Calculated properties

Formula & Space group & System & Method & Remark & Result & observed \\
\hline
InGa2PAs2 & Cm, monoclinic & - & r²SCAN & - & formation energy -0.43 eV per atom & - \\
Ti3Si4C7 & R3m, rhombohedral & (10-10)-plane biaxial strain: -1% & r²SCAN & - & lowest optical phonon at the zone centre (negative if imaginary) 45.80 cm⁻¹; mean electronic relative permittivity 11.05; long-wavelength refractive index (mean over directions) 3.324 & - \\
Nb2VRh & P4/mmm & +4.5% biaxial strain in the (001) plane & r²SCAN & without LO-TO splitting & highest zone-center phonon 265 cm⁻¹ & - \\
Y2In3Ga3P8 & P3m1 & - & r²SCAN & - & formation energy -0.59 eV per atom & - \\
Sc2InYN4 & P4mm, tetragonal & - & M06-SX & - & theoretical smallest direct gap 1.706 eV & - \\
Ba4SiGeS4Se4 & Pm, monoclinic & +1.5% uniaxial deformation along [010], cell otherwise fixed & r²SCAN & - & mean distance to the nearest neighbour 2.511 Å; shortest distance from Ba to its first shell of neighbours 3.206 Å; longest distance from Ba to its first shell of neighbours 4.170 Å & - \\
Ta2Se & P4/nmm, tetragonal & - & r2SCAN+D3(BJ) & - & lattice constant a 3.363 Å; lattice constant c 9.926 Å; density 13.04 g/cm³; mean distance to the nearest neighbour 2.716 Å; mean distance from Ta to its 13 nearest neighbours 2.988 Å & a = 3.375, c = 9.832 Å (diffraction) \\
YInS2 & R-3m, rhombohedral & - & optB88-vdW & - & lowest optical phonon at the zone centre (negative if imaginary) 46.03 cm⁻¹ & - \\
CdSn3Te4 & P4/mmm, tetragonal & - & r²SCAN & - & density 6.512 g/cm³; mean distance to the nearest neighbour 3.104 Å; lattice constant a 4.452 Å; lattice constant c 12.60 Å; mean distance from the Te site to its 6 nearest neighbours 3.148 Å & - \\
K2MgH3F & Immm, orthorhombic & +2% (001) biaxial strain, out-of-plane dimension fixed & r²SCAN & - & energy relative to the unstrained cell 2.996 meV/atom; mean in-plane stress, positive in tension 1.469 GPa & - \\
AgTlS & P-6m2, hexagonal & - & LDA & without LO-TO splitting & highest zone-center phonon 245 cm⁻¹ & - \\
Cd2HgZn3Se6 & P3m1, trigonal & - & Stillinger-Weber (force field) & - & elastic constant C44 21.61 GPa; Poisson's ratio (Hill average) 0.302; longitudinal speed of sound in a polycrystal 3.992 km/s; transverse speed of sound in a polycrystal 2.125 km/s; elastic Debye temperature 241.3 K & - \\
CsTlIn2Cl4 & P2/m, monoclinic & - & SevenNet-0 (machine-learned potential) & - & volume 35.7 Å³ per atom & - \\
Cd3SnS2Se2 & Cmmm & - & GGA-PBEsol & - & density of states within about 0.2 eV of the Fermi level 0.147 states/eV per atom; shear modulus (Hill average) 30.65 GPa; Young's modulus (Hill average) 80.38 GPa; Poisson's ratio (Hill average) 0.311; longitudinal speed of sound in a polycrystal 4.175 km/s; transverse speed of sound in a polycrystal 2.186 km/s & - \\
ordered KCl0.2I0.8 & Immm, orthorhombic & - & LDA & doubtful: it includes the strain energy of another functional's geometry & formation energy -1.81 eV per atom & - \\
Os2B3 & P63/mmc, hexagonal & - & PET-OMAD-S (machine-learned potential) & - & bulk modulus 330 GPa & bulk modulus = 396 GPa (equation of state) \\